NaSeF5 in Pnma
functional: DFT-r2SCAN
mean atomic volume: 15 A^3/atom

In3Pt2Mg4 in C2/m
functional: DFT-r2SCAN
mean atomic volume: 20 A^3/atom

C10H12BrNO3S in P21
functional: r2SCAN+rVV10
mean atomic volume: 10 A^3/atom

Cu3CaS3 in R-3
functional: DFT-r2SCAN
mean atomic volume: 18 A^3/atom

BiRbGeS4 in P21/c
functional: r2SCAN+rVV10
mean atomic volume: 27 A^3/atom
experiment: volume 27.41 Å³/atom (153 K, diffraction)

Y3Zr in P-6m2
functional: DFT-r2SCAN
mean atomic volume: 31 A^3/atom

Al16Ni3Hf4 in P4/mmm
functional: DFT-r2SCAN
mean atomic volume: 16 A^3/atom

HgC12N6H8Br2 in P-1
functional: r2SCAN+rVV10
mean atomic volume: 12 A^3/atom
experiment: volume 12.92 Å³/atom (298 K, diffraction)

Rh6Mg5Sb in Immm
functional: DFT-r2SCAN
mean atomic volume: 15 A^3/atom

Pd6Sr2PTe in Pmmn
functional: DFT-r2SCAN
mean atomic volume: 21 A^3/atom

Al7Cu16Zr6 in Fm-3m
functional: DFT-r2SCAN
mean atomic volume: 14 A^3/atom

Tl2Rb2Br5 in Ima2
functional: r2SCAN+rVV10
mean atomic volume: 41 A^3/atom

Cs2S2O3 in P21/c
functional: DFT-r2SCAN
mean atomic volume: 24 A^3/atom

IrNiLa3 in C2/m
functional: DFT-r2SCAN
mean atomic volume: 29 A^3/atom

ZrNpSrO6 in P-31c
functional: r2SCAN+U
mean atomic volume: 16 A^3/atom

Ga2CuIr2FeTi2 in P-4m2
functional: DFT-r2SCAN
mean atomic volume: 14 A^3/atom

C5H6Cl3GeN in P21/c
functional: r2SCAN+rVV10
mean atomic volume: 14 A^3/atom
experiment: volume 14.31 Å³/atom (143 K, diffraction)

IrSr3C4 in C2/m
functional: DFT-r2SCAN
mean atomic volume: 19 A^3/atom

V6PdPt in Pm-3
functional: DFT-r2SCAN
mean atomic volume: 14 A^3/atom

FePdBr6 in C2/m
functional: r2SCAN+U+rVV10
mean atomic volume: 26 A^3/atom

CaY5N6 in C2/m
functional: DFT-r2SCAN
mean atomic volume: 15 A^3/atom

Ga2Pt2LaCa in P-3m1
functional: DFT-r2SCAN
mean atomic volume: 22 A^3/atom

Sn3S in Pmm2
functional: r2SCAN+rVV10
mean atomic volume: 26 A^3/atom

Pt3NbY2Si4 in P-4m2
functional: DFT-r2SCAN
mean atomic volume: 18 A^3/atom